{"compound": "InBP2", "space_group": "Pmc21", "method": "PET-OMAD-S (machine-learned potential)", "atomic volume [Å³/atom]": 17}
{"compound": "ordered CdSe0.75Te0.25", "space_group": "R-3m", "method": "r²SCAN", "density [g/cm^3]": 6.977, "mean NN distance [Å]": 2.870, "lattice constant a [Å]": 4.080, "c [Å]": 40.33, "mean Cd-site bond distance (CN = 6) [Å]": 2.895}
{"compound": "AgCdIrH6", "space_group": "F-43m", "method": "PET-MAD-S 1.6 (machine-learned potential)", "atomic volume [Å³/atom]": 9}
{"compound": "CoPtGe2Si2", "space_group": "R-3m", "method": "PET-OMat-S (machine-learned potential)", "elastic tensor component C44 [GPa]": 33.91, "polycrystalline Poisson's ratio ν (Hill average)": 0.384, "longitudinal sound velocity v_l (polycrystalline) [km/s]": 4.601, "polycrystalline transverse sound velocity [km/s]": 1.997, "Debye temperature (elastic) [K]": 268.4}
{"compound": "HfPbGe2O8", "space_group": "Cmm2", "method": "GGA-PBEsol", "atomic volume [Å³/atom]": 11}
{"compound": "AgCuGa2Te3S", "space_group": "Cm", "system": "+3% biaxial strain in the (001) plane", "method": "BEEF-vdW", "remark": "without LO-TO splitting", "highest optical phonon frequency at Γ [cm⁻¹]": 262}
{"compound": "MgCuInSn", "space_group": "P3m1", "method": "HSE", "remark": "doubtful", "mean magnitude of the group velocity on the Fermi surface [10⁵ m/s]": 10.44}
{"compound": "Ca2MoO5", "space_group": "C2", "method": "LDA+U", "remark": "doubtful", "electron effective mass m* [m0]": 3.04}
{"compound": "ordered Sn0.875Si0.125", "space_group": "I-42m", "method": "DFT-LDA", "calculated energy gap [eV]": 0.0}
{"compound": "Cu2HgGeS2Te2", "space_group": "Fmm2", "method": "PET-OMat-S (machine-learned potential)", "atomic volume [Å³/atom]": 25}
{"compound": "rhombohedral BaBiO3", "method": "vdW-DF2", "D(E) averaged from about 0.2 eV below to about 0.2 eV above E_F [states/eV per atom]": 0.098}
{"compound": "ordered In0.5Al0.5S", "space_group": "I212121", "method": "GGA-PBEsol", "density [g/cm^3]": 3.377, "mean NN distance [Å]": 2.366, "lattice constant a [Å]": 5.989, "lattice constant b [Å]": 6.998, "c [Å]": 9.663, "mean In-site bond distance (CN = 2) [Å]": 2.812}
{"compound": "Sr2HfO4", "space_group": "Pbam", "system": "+3% biaxial strain in the (001) plane, other dimensions held", "method": "vdW-DF3-opt1", "elastic strain energy [meV per atom]": 21.34, "average in-plane stress (tensile positive) [GPa]": 7.402}
{"compound": "SrCa2Ga", "space_group": "P4/mmm", "method": "PET-OMat-S (machine-learned potential)", "softest optical mode frequency at q = 0 (negative if unstable) [cm⁻¹]": 55.07}
{"compound": "AgCoP", "space_group": "F-43m", "method": "GGA-PBEsol", "atomic volume [Å³/atom]": 14}
{"compound": "Ta2CoAl3", "space_group": "R-3m", "system": "uniaxial [11-20] strain of -0.5%", "method": "SevenNet-l3i5 (machine-learned potential)", "remark": "without LO-TO splitting", "highest optical phonon frequency at Γ [cm⁻¹]": 595}
{"compound": "Sc6AsP2S3", "space_group": "C2/m", "method": "r²SCAN-L", "D(E) averaged from about 0.4 eV below to about 0.4 eV above E_F [states/eV per atom]": 0.405, "mixing energy relative to Sc2AsS and Sc2PS in the R-3m structure [meV per atom]": 1.697}
{"compound": "ThCr2Si2-type SrCo2Si2", "space_group": "I4/mmm", "method": "r²SCAN+rVV10", "ΔE_f [eV atom⁻¹]": -0.5}
{"compound": "Ba4Zn2Sb3P", "space_group": "Cm", "method": "r²SCAN", "calculated smallest direct gap [eV]": 0.826}
{"compound": "Ca2AuO2Br", "space_group": "R-3m", "system": "(0001) plane strained biaxially by -3%", "method": "GGA-PBEsol", "remark": "without LO-TO splitting", "highest optical phonon frequency at Γ [cm⁻¹]": 606}
{"compound": "D019 Fe3Sn", "space_group": "P63/mmc", "system": "-1.2% biaxial strain in the (0001) plane", "method": "r²SCAN", "net spin moment [μ_B/atom]": 2.0, "measured": "unstrained Fe3Sn (P63/mmc): saturation moment per atom = 1.7 μB (single crystal, 2 K, SQUID magnetometry)"}
{"compound": "BiSb3S2Te4", "space_group": "R3m", "method": "r²SCAN+D3(BJ)", "remark": "without LO-TO splitting", "highest optical phonon frequency at Γ [cm⁻¹]": 225}
{"compound": "Cs2ZrCl6", "space_group": "P-3m1", "method": "r²SCAN", "remark": "doubtful: two programs disagree under PBEsol", "hole effective mass m_h* harmonically averaged over directions [m0]": 2.779}
{"compound": "hexagonal ZrO", "method": "MACE-MPA-0 (machine-learned potential)", "atomic volume [Å³/atom]": 13, "measured": "ZrO (Fm-3m): volume = 12.33 Å³/atom (diffraction)"}